{"formula": "BiSbSeTe2", "sg": "No. 160", "case": "freestanding sheet, 3-layer-thick film", "xc": "DFT-LDA", "calculated smallest direct gap [eV]": 0.295}
{"formula": "Cd2SeTe", "sg": "No. 160", "case": "(11-20)-oriented surface, 6.7 Å slab", "xc": "DFT (PBEsol)", "calculated smallest direct gap [eV]": 1.404}
{"formula": "2H-SiC", "sg": "P63mc", "xc": "HSE06@PBE", "calculated smallest direct gap [eV]": 5.071, "measured": "SiC (3C, F-43m): smallest direct gap = 6.0 eV (298 K)"}
{"formula": "GaAl2NAs2", "sg": "No. 44", "case": "(1 0 0)-oriented surface, 5.7 Å slab", "xc": "r²SCAN+D3(BJ)", "calculated smallest direct gap [eV]": 1.044}
{"formula": "ScAlN2", "sg": "No. 141", "case": "(0 0 1)-oriented surface, 6.3 Å slab", "xc": "DFT (PBEsol)", "calculated smallest direct gap [eV]": 1.434}
{"formula": "scandium mononitride (ScN)", "case": "(001)-cut slab, thickness ~9 Å, In replacing the outermost Sc atoms", "xc": "HSEsol", "calculated smallest direct gap [eV]": 1.496}
{"formula": "strontium bromide (SrBr2)", "sg": "No. 62", "case": "(1 0 0)-oriented surface, 17.3 Å slab", "xc": "HSE06@PBE", "calculated smallest direct gap [eV]": 5.528}
{"formula": "Ba2YTaO6", "sg": "Fm-3m", "case": "(110) surface, 8.9 Å film", "xc": "DFT (PBEsol)", "calculated smallest direct gap [eV]": 2.339, "measured": "bulk Ba2YTaO6 (Fm-3m): band gap = 4.6 eV (powder, diffuse reflectance)"}
{"formula": "Li3AuS2", "sg": "No. 72", "case": "(0 1 0)-oriented surface, 16.9 Å slab", "xc": "HSE06@PBE", "calculated smallest direct gap [eV]": 2.711}
{"formula": "Bi4O4Cl3Br", "sg": "No. 38", "case": "freestanding sheet, 2-layer-thick film", "xc": "HSE06 hybrid DFT", "calculated smallest direct gap [eV]": 3.502}
{"formula": "3R-WS2", "sg": "R3m", "xc": "HSE06@PBE", "calculated smallest direct gap [eV]": 2.399, "measured": "smallest direct gap = 2.06 eV (3R, 77 K, A exciton transition energy, exciton binding not added)"}
{"formula": "WSeTe", "sg": "No. 186", "xc": "DFT (PBE)", "calculated smallest direct gap [eV]": 1.316}